Computed values

## TiSn3S8, sheet
rSCAN results
electron affinity (EA): 6.05 eV

## TiSSe (P3m1)
PBE+D3(BJ) results
volume: 19.3 Å3/atom

## PtNi3Al4 (P4/mmm)
DFT (PBE) results
electronic DOS in a window of about ±0.2 eV centered on the Fermi energy: 0.415 states/eV per atom

## 4H-Au (P6_3/mmc), under uniaxial strain of +1.5% in the [0001] direction
PW91 results
remark: doubtful: the k-mesh, or the interpolation on it, may be too coarse
electronic DOS in a window of about ±0.2 eV centered on the Fermi energy: 0.292 states/eV per atom

## Sc2InGaO6 (P-3m1)
DFT (r2SCAN) results
remark: without LO-TO splitting
highest-frequency Γ mode without LO–TO splitting: 668 cm^-1

## A15 Nb3Ge (Pm-3n)
optB88-vdW results
K_0: 169 GPa

## ordered Sc0.5Ga0.5N (R-3m)
revPBE results
volume: 10.9 Å3/atom

## 1T-HfSe2 (P-3m1)
optB88-vdW results
remark: without LO-TO splitting
highest-frequency Γ mode without LO–TO splitting: 216 cm^-1

## Bi8Te9 (R-3m), +2.25% (0001) biaxial strain
GFN1-xTB (tight binding) results
volume: 31.1 Å3/atom
lab value: unstrained Bi8Te9 (R-3m): volume 34.02 Å³/atom (diffraction)

## theta-TaN (P-6m2), under uniaxial strain of +1.2% in the [0001] direction
DFT (PBE) results
lattice parameter along the a axis: 2.944 Å
cell length c: 2.933 Å
ρ_calc: 14.70 g/cc
mean nearest-neighbor separation: 2.245 Å
minimum first-shell coordination distance d_min of Ta: 2.245 Å
largest Ta–ligand distance in the first coordination shell: 2.245 Å
lab value: unstrained TaN (P-6m2): a = 2.938, c = 2.883 Å (diffraction); unstrained TaN (ε, hexagonal, P-62m): density 14.3 g/cm³

## Co2B (I4/mcm)
DFT (PBE) results
remark: doubtful
volume: 8.8 Å3/atom
lab value: volume 8.85 Å³/atom (diffraction)

## K2CrAuF8 (Immm)
PBE+U results
theoretical lowest unoccupied minus highest occupied band energy on the Brillouin-zone sampling grid (can exceed the band gap, 0 if smaller than 0.1 eV): 2.00 eV